1. MoAs (space group P-6m2): PET-OMAD-S (machine-learned potential) shear modulus (Hill average) 92.26 GPa, Young's modulus (Hill average) 237.5 GPa, elastic constant C11 249.8 GPa, elastic constant C12 109.1 GPa, elastic constant C13 163.1 GPa, elastic constant C33 373.6 GPa
2. AgPdO2 (space group Pmmm), +1% biaxial strain in the (001) plane: HSE06 (remark: without LO-TO splitting) highest zone-center phonon frequency 562 cm⁻¹
3. zinc sulphide (ZnS) (space group P3m1), +1% biaxial strain in the (11-20) plane: r2SCAN static dielectric constant 8.7 [observed: unstrained ZnS (F-43m): static permittivity 8.32 (experimental value quoted from earlier work)]
4. half-Heusler SnCoV: LDA formation energy -0.25 eV per atom
5. TlScF6 (space group R-3), +2.4% uniaxial strain along [0001]: WC calculated band gap 4.18 eV
6. In4N2AsSb (space group Pmm2): PET-OMAD-S (machine-learned potential) lowest optical phonon at the zone centre (negative if imaginary) 48.80 cm⁻¹
7. ordered In0.4Ga0.4Al0.2P (space group Imm2): PBEsol mean electron effective mass 0.11 electron masses
8. zinc-blende aluminum nitride, -1% uniaxial strain along [111]: MACE-MPA-0 (machine-learned potential) volume 10.6 Å³ per atom [observed: unstrained AlN (P63mc): volume 10.43 Å³/atom (diffraction)]
9. MnTe2 (space group P-3m1): r²SCAN+rVV10 density of states within about 0.2 eV of the Fermi level 0.398 states/eV per atom, mean Fermi velocity 6.281 10⁵ m/s, spin polarisation near the Fermi level 65.67 %, shear modulus (Hill average) 14.71 GPa, Young's modulus (Hill average) 38.91 GPa, elastic constant C11 75.13 GPa
10. ordered In0.6Al0.4Sb0.4As0.6 (space group R3m), +2% uniaxial strain along [1-100]: N12 energy relative to the unstrained cell 2.109 meV/atom, uniaxial stress, positive in tension 1.349 GPa
11. ordered Zn0.25Cd0.75S0.5Te0.5 (space group Cm): PET-MAD-S 1.6+D3(BJ) (machine-learned potential) volume 27.7 Å³ per atom
12. BiCaBaF (space group P4/nmm): PBEsol (remark: doubtful) static dielectric constant 17.4